| Crystal | Space group | System | Functional | Remark | Result | expt. |
|---|---|---|---|---|---|---|
| GeSi3C3Sn | P3m1 | In substituting for Ge, 1 in 4 | DFT (PBE) | - | lattice parameter along the a axis 3.338 Å; c-axis length 11.90 Å; average distance from the dopant site to its 4 nearest neighbors 2.690 Å; relative variation of the volume per atom 0.186 % | - |
| SiS2 | - | Se substituting for S in a sheet, 1 in 24 | DFT (PBEsol) | - | ionization potential 5.4 eV | - |
| ordered Hf$_{0.5}$Ti$_{0.5}$C | R$\bar{3}$m | (10$\bar{1}$0) face, 3.7 Å thin film | DFT (PBE) | - | γ$_{surf}$ 2.8 J m-2 | - |
| chalcopyrite AgAlSe$_{2}$ | - | - | DFT (PBEsol) | - | calculated largest gap near E$_{F}$ 1.079 eV; calculated occupied-unoccupied gap 1.079 eV | band gap 2.5 eV |
| SbY | Immm | - | DFT-LDA | - | electronic DOS in a window of about ±0.4 eV centered on the Fermi energy 0.170 states/eV per atom | - |
| ordered In$_{0.5}$Ga$_{0.5}$Se$_{0.75}$Te$_{0.25}$ | R3m | neutral Te-on-Se antisite (site 3 of 3), pure-element reservoirs, 32-atom supercell | PBE+D3(BJ) | - | formation energy E$_{f}$ 0.4 eV | - |
| Nb2Cr2CN | P4mm | (110) surface, 8.6 Å film | DFT (PBE) | doubtful | workfunction 4.1 eV | - |
| ordered InAs$_{0.6}$Sb$_{0.4}$ | Cm | neutral vacancy on the As sublattice (site 3 of 3), pure-element reservoirs, 30-atom supercell | DFT (PBE) | doubtful: it includes the strain energy of another functional's geometry | formation energy E$_{f}$ 1.5 eV | - |
| Ge$_{2}$N$_{2}$O | Cmc2$_{1}$ | - | MACE-MPA-0+D3(BJ) (machine-learned potential) | - | bulk modulus B 85 GPa | - |
| zinc-blende SeZn | - | (110) face, 8.0 Å thin film | HSE06@PBE | - | ionization potential 6.4 eV | ionisation energy 6.82 eV ((110) face, photothreshold) |
| fcc Pd | - | (111) face, 13.4 Å thin film | PW91 | doubtful: it includes the strain energy of another functional's geometry | γ$_{surf}$ 1.2 J m-2 | Pd (fcc, Fm-3m): mean surface energy 2.1 J/m² |
| SrRu2As2 | I4/mmm | - | DFT (PBEsol) | - | lattice parameter along the a axis 4.165 Å; c-axis length 10.98 Å; density 7.667 g/cm3; average distance from each atom to its closest neighbor 2.592 Å; shortest interatomic distance 2.410 Å | a = 4.171, c = 11.184 Å (ThCr2Si2-type tetragonal, powder XRD) |
| ilmenite-type LiNbO$_{3}$ | - | (10$\bar{1}$1) face, 13.0 Å thin film | DFT (PBE) | - | electron affinity (EA) 3.7 eV | LiNbO3 (R3c): electron affinity 1.5 eV |
| hexagonal Si$_{2}$V | - | (0001) face, 10.6 Å thin film | DFT (PBEsol) | - | magnetic moment 0.2 μB/atom | - |
| hcp Re | P63/mmc | Mo substituting for Re, 1 in 36 | DFT-LDA | doubtful: it includes the strain energy of another functional's geometry | substitution energy 0.5 eV | - |
| Sb$_{2}$SeTe$_{2}$ | - | neutral vacancy on the Sb sublattice in a sheet, 35-site supercell | DFT (PBEsol) | - | thickness t measured between outermost atomic centres 6.988 Å; mean outward relaxation of the nearest neighbours around the defect -0.071 Å; greatest distance moved by any host atom 0.174 Å | - |
| L11 NiCu | R-3m | (10-10) surface, 4.4 Å film | DFT (PBE) | - | γ$_{surf}$ 1.9 J m-2 | - |
| rock-salt SiC | Fm-3m | - | PET-OMat-S (machine-learned potential) | - | V/N 8 Å^3/atom | SiC (R3m): volume 10.33 Å³/atom (diffraction) |
| AlCTaTi | P$\bar{3}$m1 | (10$\bar{1}$0) face, 5.3 Å thin film | DFT (PBE) | - | electronic DOS in a window of about ±0.2 eV centered on the Fermi energy 0.720 states/eV per atom | - |
| O$_{3}$PbSi | Pm$\bar{3}$m | N at the O position, 1 out of 24 | SevenNet-0 (machine-learned potential) | - | substitution energy 3.8 eV | - |
| BiBr$_{2}$Cl$_{2}$Li | Cmmm | free-standing 2D crystal, 2-layer | PBE0@PBE | - | ionization potential 7.8 eV | - |
| Hf$_{2}$Se$_{6}$Zr | R$\bar{3}$ | - | PBE+D3(BJ) | - | V/N 24 Å^3/atom | - |
| PdPtSi$_{2}$ | Pmc2$_{1}$ | (010) face, 6.0 Å thin film | DFT (PBEsol) | - | workfunction 4.9 eV | - |
| Cu$_{3}$Sn | Pmmn | (100) face, 4.3 Å thin film | DFT (PBE) | - | workfunction 4.5 eV | - |
| CoNiAl2 | Pmma | - | PET-OMat-S (machine-learned potential) | without LO-TO splitting | ω$_{max}$(Γ) 364 cm^-1 | - |
| B19 AuTi | Pmma | (110) face, 3.6 Å thin film | DFT (PBEsol) | - | magnetic moment 0.7 μB/atom | - |
| 2H-AlP | - | (10$\bar{1}$0) face, 13.4 Å thin film | HSE06 hybrid DFT | - | electron affinity (EA) 3.7 eV | - |
| ordered Cd$_{0.5}$Zn$_{0.5}$O | P3m1 | neutral Li at an interstitial site, pure-element reservoirs, 36-atom supercell | r2SCAN meta-GGA | doubtful: it includes the strain energy of another functional's geometry | formation energy E$_{f}$ -1.5 eV | - |
| ordered Hf$_{0.5}$Zr$_{0.5}$Se$_{2}$ | C2/m | free-standing 2D crystal, 4-layer | DFT-LDA | - | ionization potential 5.7 eV | - |
| InSe | R3m | free-standing 2D crystal, 2-layer | DFT-LDA | - | electron affinity (EA) 4.8 eV | InSe (layered, R3m): electron affinity 4.45 eV (few layers) |
| ordered Cd$_{0.2}$Hg$_{0.8}$S | R3m | (11$\bar{2}$0) face, 6.2 Å thin film | DFT (PBEsol) | - | calculated direct band gap 0.993 eV | - |
| Mo$_{3}$S$_{6}$Se$_{2}$Ta | Pm | Cl at the S position (site 2 of 6), 1 out of 12 | r²SCAN+D3(BJ) | - | substitution energy -0.5 eV | - |